chalcopyrite AgInSe2 (I-42d), +1% biaxial strain in the (001) plane by DFT-PBEsol -> cell volume per atom 27.4 Å³/atom; vs experiment: unstrained AgInSe2 (I-42d): volume = 27.27 Å³/atom (diffraction)
trigonal InAgAu3 (P3m1), biaxially strained by -2% in the (0001) plane by PET-OMat-S (machine-learned potential) -> cell volume per atom 20.7 Å³/atom
trigonal Mo2NbCN2 (P3m1) by DFT-PBEsol -> cell volume per atom 10.3 Å³/atom
AlTa3C2 MAX phase by revPBE -> cell volume per atom 13.5 Å³/atom; vs experiment: volume = 13.18 Å³/atom (293 K, diffraction)
monoclinic PtTi3Si4 (Pm), biaxially strained by +1.6% in the (001) plane by MACE-MPA-0 (machine-learned potential) -> cell volume per atom 14.7 Å³/atom
CsCl-type RuSi by TPSS -> cell volume per atom 12.5 Å³/atom
hexagonal GaFe12Sc2Ge11 (P-6m2) by DFT-PBE -> cell volume per atom 13.7 Å³/atom
tetragonal ordered CsCl0.5Br0.5 (P4/mmm), biaxially strained by +1.2% in the (001) plane by PET-OMAD-S (machine-learned potential) -> cell volume per atom 36.4 Å³/atom
rhombohedral TiBaO3 by DFT-r2SCAN -> cell volume per atom 13.1 Å³/atom; vs experiment: volume = 12.83 Å³/atom (diffraction)
monoclinic Hg2CdTe3 (C2) by DFT-PBEsol -> cell volume per atom 30.1 Å³/atom
orthorhombic Pt3Pd2RuSi3 (Amm2) by DFT-PBEsol -> cell volume per atom 14.2 Å³/atom
monoclinic ordered Hf0.5Zr0.25Ti0.25N (P2/m), biaxially strained by +1% in the (001) plane by DFT-PBEsol -> cell volume per atom 11.2 Å³/atom
trigonal PtTe2 (P-3m1) by r2SCAN+rVV10 -> cell volume per atom 25.1 Å³/atom; vs experiment: volume = 24.43 Å³/atom (diffraction)
Eu2Cu9Mn3P7 (Pm) by PBE+U -> cell volume per atom 14.6 Å³/atom
monoclinic ordered Sn0.5Si1.5GeC (Pm), biaxially strained by -0.8% in the (010) plane by DFT-PBEsol -> cell volume per atom 16.3 Å³/atom
Ti5NiBSi2 (Amm2) by rSCAN -> cell volume per atom 13.7 Å³/atom